First-principles data

Calculations on Ge₂PbSSe₂ (P3m1, #156) with DFT-PBEsol yield an average volume per atom of 22.9 A^3/atom. Calculations on W2CoPt4Cu (P4/mmm) with SevenNet-0 (machine-learned potential) yield an average volume per atom of 14.8 A^3/atom. Calculations on Bi₂Mn₆Ni (P6̄2m, #189) (-1% biaxial strain parallel to (101̄0)) with DFT-HSE06 yield a calculated band gap of 0.00 eV. With DFT-PBEsol, we obtain for GeSiTa₄V₆ (P3̄m1, #164) a DOS within ~0.4 eV of EF of 1.019 states/eV per atom. With SevenNet-l3i5 (machine-learned potential), we obtain for ZrTi3Se8 (R-3m) (remark: doubtful: it includes the strain energy of another functional's geometry) an enthalpy of formation of -1.16 eV/atom. With DFT-r2SCAN, we obtain for ordered Cd₀.₂₅Hg₀.₇₅S (R3m, #160) (+2.4% axial strain in the [112̄0] direction) a strain energy per atom of 2.004 meV atom⁻¹ and a uniaxial stress (+ tensile, − compressive) of 1.053 GPa. Calculations on Br₆K₂Sn (I4/m, #87) with DFT-r2SCAN yield an enthalpy of formation of -1.48 eV/atom. Experimentally, Br6K2Sn (phase not stated) has a formation enthalpy of -1218 kJ/mol (298 K). With DFT-r2SCAN, we obtain for CoCu₃Mo₄Nb₄Ti₄ (P4̄3m, #215) an average volume per atom of 15.4 A^3/atom. Calculations on FeMnNi₄Pt₂ (Pmm2, #25) (-1.6% biaxial strain parallel to (001)) with CHGNet 0.3.0 (machine-learned potential) yield a strain energy per atom of 1.540 meV atom⁻¹ and a direction-averaged in-plane stress σip (positive for tension) of -1.340 GPa. Calculations on post-perovskite MgGeO3 (Cmcm) (+1% biaxial strain in the (001) plane) with DFT (LDA) yield an electron band mass of 0.29 mₑ. With DFT-r2SCAN, we obtain for Cd₂SSn₂Te₃ (Pmmm, #47) a DOS within ~0.2 eV of EF of 0.180 states/eV per atom. With RPA@PBEsol, we obtain for MnPt₂Sn (Fm3̄m, #225) (remark: doubtful: it includes the strain energy of another functional's geometry) an enthalpy of formation of -0.51 eV/atom. Calculations on BrClO₂Rb₆ (Cmmm, #65) with DFT-PBEsol yield a cell length a of 10.60 Å, a unit cell dimension b of 10.62 Å, a unit cell dimension c of 5.558 Å, a density of 3.505 g/cm^3 and an average distance from each atom to its closest neighbor of 2.878 Å. With r2SCAN0, we obtain for Cs₂PSbZn₂ (P6̄m2, #187) (P6̄m2 configuration, 50% heteroatomic pairs) (remark: doubtful: it includes the strain energy of another functional's geometry) an energy per atom referenced to the P6̄m2-ordered phase with 0% unlike pairs of -31.00 meV atom⁻¹. Calculations on Al₃GaMn (Imma, #74) (+0.75% biaxial strain parallel to (001)) with DFT-PBEsol yield a magnetic moment of 0.12 μB per atom. With DFT-PBEsol, we obtain for CsF₆InSn (P312, #149) an enthalpy of formation of -2.45 eV/atom. With r2SCAN+D3(BJ), we obtain for C₂H₆Zn (P2₁/c, #14) an enthalpy of formation of -0.08 eV/atom. With DFT-r2SCAN, we obtain for B2 OSr (under 5 GPa pressure) an average volume per atom of 14.4 A^3/atom. Experimentally, OSr (Fm-3m) at ambient pressure has a volume of 17.01 Å³/atom (diffraction). With DFT-PBEsol, we obtain for Ni₃PtV₂ (P4/mmm, #123) an enthalpy of formation of -0.16 eV/atom. With DFT-HSE06, we obtain for AlCuTe₂ (I4̄2d, #122) (+1.6% [100] uniaxial strain, lateral dimensions fixed) an average distance from each atom to its closest neighbor of 2.626 Å, a shortest center-to-vertex distance in the Cu coordination polyhedron of 2.620 Å and a longest Cu–X distance (X = first-shell neighbor) of 2.621 Å. With MS-PBEl, we obtain for AgHfZr (I4mm, #107) an average volume per atom of 20.8 A^3/atom. Calculations on Cd₃MgS₃Se (Fmmm, #69) with WC (remark: doubtful: it includes the strain energy of another functional's geometry) yield an enthalpy of formation of -0.80 eV/atom. With r2SCAN+D3(BJ), we obtain for CO₂ (Pa3̄, #205) a calculated direct band gap of 7.566 eV. With SevenNet-l3i5 (machine-learned potential), we obtain for Sc3SbO3 (C2/m) a K0 of 82 GPa. With rVV10, we obtain for Mo₃NbSe₅Te₃ (P3m1, #156) an enthalpy of formation of -0.46 eV/atom. With ωB97X, we obtain for CdGeO₈Zn₅ (Immm, #71) a calculated band gap of 7.20 eV. Calculations on La₂NOPd₄Si₄ (P4/mmm, #123) with DFT-PBEsol yield an enthalpy of formation of -1.19 eV/atom. With DFT-r2SCAN, we obtain for CoLa₆Sn₂ (P6̄2m, #189) (-1.5% biaxial strain parallel to (0001)) a cell length a of 8.337 Å, a unit cell dimension c of 4.551 Å, a density of 6.849 g/cm^3, an average distance from each atom to its closest neighbor of 3.168 Å, a shortest center-to-vertex distance in the Co coordination polyhedron of 2.923 Å and a longest Co–X distance (X = first-shell neighbor) of 2.923 Å. Calculations on C13H16Ru (P-1) with r2SCAN+D3(BJ)-ATM (remark: doubtful: the cell isn't fully relaxed) yield an average volume per atom of 8.4 A^3/atom. Experimentally, C13H16Ru (P-1) has a volume of 8.54 Å³/atom (100 K, diffraction). With DFT-HSE06, we obtain for cubic perovskite CsF₃Mg an average volume per atom of 14.9 A^3/atom. With DFT-PBEsol, we obtain for CCr₂GeLaSi (P4mm, #99) a DOS within ~0.2 eV of EF of 0.673 states/eV per atom, a spin polarization ratio near the Fermi energy of 5.83 %, a Voigt–Reuss–Hill shear modulus of 119.1 GPa, a Young's modulus E in the Hill approximation of 284.2 GPa, a C11 of 353.4 GPa and a C12 of 77.23 GPa. Calculations on CoCrTa₂ (P4/mmm, #123) with PET-OMat-S (machine-learned potential) (remark: without LO-TO splitting) yield an ω_max(Γ) of 271 cm⁻¹.